AgZn3InS5 (P1) by G0W0 with the Wannier-Mott model (from r2SCAN) (remark: with the binding by the Wannier-Mott model) => computed optical bandgap at the G0W0/BSE level 2.54 eV, G0W0-BSE energy of the first direct exciton 2.54 eV
La2ZnO4 (Cmce, no. 64) by G0W0 with the Bethe-Salpeter equation (from r2SCAN) => computed optical bandgap at the G0W0/BSE level 3.76 eV, G0W0-BSE energy of the first direct exciton 3.76 eV, computed Eb of the optical-gap exciton 0.31 eV
Cs2Mo3O10 (C2/c, no. 15) by G0W0 with the Bethe-Salpeter equation (from r2SCAN) => computed optical bandgap at the G0W0/BSE level 3.60 eV, G0W0-BSE energy of the first direct exciton 3.67 eV, computed Eb of the optical-gap exciton 2.34 eV
kesterite Ag2ZnSnTe4 by G0W0 with the Wannier-Mott model (from r2SCAN) (remark: with the binding by the Wannier-Mott model) => computed optical bandgap at the G0W0/BSE level 0.87 eV, G0W0-BSE energy of the first direct exciton 0.87 eV
β-rubidium oxalate by G0W0 with the Bethe-Salpeter equation (from r2SCAN) => computed optical bandgap at the G0W0/BSE level 4.06 eV, G0W0-BSE energy of the first direct exciton 4.06 eV, computed Eb of the optical-gap exciton 2.77 eV
Ba3Sc2O6 (I4/mmm, no. 139) by G0W0 with the Bethe-Salpeter equation (from r2SCAN) => computed optical bandgap at the G0W0/BSE level 3.25 eV, G0W0-BSE energy of the first direct exciton 3.25 eV, computed Eb of the optical-gap exciton 0.55 eV
AsTeS2 (P1, no. 1) by G0W0 with the Wannier-Mott model (from r2SCAN) (remark: estimated for the indirect exciton, with the direct one at 1.89 eV, and with the binding by the Wannier-Mott model) => computed optical bandgap at the G0W0/BSE level 1.73 eV
tribarium silicate (Ba3SiO5) (I4/mcm, no. 140) by G0W0 with the Bethe-Salpeter equation (from r2SCAN) => computed optical bandgap at the G0W0/BSE level 5.11 eV, G0W0-BSE energy of the first direct exciton 5.13 eV, computed Eb of the optical-gap exciton 0.65 eV
Cs2Li3GaO4 (Ibam) by G0W0 with the Bethe-Salpeter equation (from r2SCAN) => computed optical bandgap at the G0W0/BSE level 5.86 eV, G0W0-BSE energy of the first direct exciton 5.86 eV, computed Eb of the optical-gap exciton 0.74 eV
h-yttrium indium oxide by G0W0 with the Bethe-Salpeter equation (from r2SCAN) (remark: estimated for the indirect exciton, with the direct one at 4.01 eV) => computed optical bandgap at the G0W0/BSE level 3.67 eV; vs experiment: band gap 3.8 eV (powder, diffuse reflectance edge)
Ba2MgCl6 (P21/c, no. 14) by G0W0 with the Bethe-Salpeter equation (from r2SCAN) => computed optical bandgap at the G0W0/BSE level 7.89 eV, G0W0-BSE energy of the first direct exciton 7.89 eV, computed Eb of the optical-gap exciton 0.65 eV
Sr2VO4Cl (Pbcm, no. 57) by G0W0 with the Bethe-Salpeter equation (from r2SCAN) => computed optical bandgap at the G0W0/BSE level 4.37 eV, G0W0-BSE energy of the first direct exciton 4.37 eV, computed Eb of the optical-gap exciton 2.18 eV